Calculated properties

vacancy-ordered double perovskite rubidium hexachlorostannate was studied in DFT-PBEsol, where its volume per atom equals 28.6 Å³ per atom. In experiments on Rb2SnCl6 (Fm-3m), the volume is 28.94 Å³/atom (diffraction).
Al4PAs2Sb (No. 65) was studied in PET-OMat-S (machine-learned potential), where its volume per atom equals 19.3 Å³ per atom.
Within PET-OMat-S (machine-learned potential), PtCu4 (R-3m) is found to have a volume per atom of 12.8 Å³ per atom.
Cu2SeO5 (No. 12) was studied in MACE-MPA-0 (machine-learned potential), where its volume per atom equals 13.4 Å³ per atom.
Zn4SO3 (No. 215) was studied in PBEsol+D3, where its volume per atom equals 13.3 Å³ per atom.
InGa2Al3P2N4 (No. 8) was studied in PET-MAD-S 1.6 (machine-learned potential), where its volume per atom equals 14.4 Å³ per atom.
In2GaAl9N12 (No. 157) was studied in DFT-PBEsol, where its volume per atom equals 11.3 Å³ per atom.
Within PBE+D3(BJ), BaZrTe6 (No. 38) is found to have a volume per atom of 30.3 Å³ per atom.
Within DFT-PBEsol, Al2FeCo3 (P-3m1) is found to have a volume per atom of 11.2 Å³ per atom.
clinoenstatite-type magnesium metagermanate was studied in DFT-PBE, where its volume per atom equals 11.4 Å³ per atom. Measurements on it find a volume of 10.88 Å³/atom (293 K, diffraction).
Sn2Si3GeN8 (No. 6) was studied in PET-MAD-S 1.6 (machine-learned potential), where its volume per atom equals 12.5 Å³ per atom.
Within DFT-PBE, LaYAl2O6 (No. 155) is found to have a volume per atom of 10.9 Å³ per atom.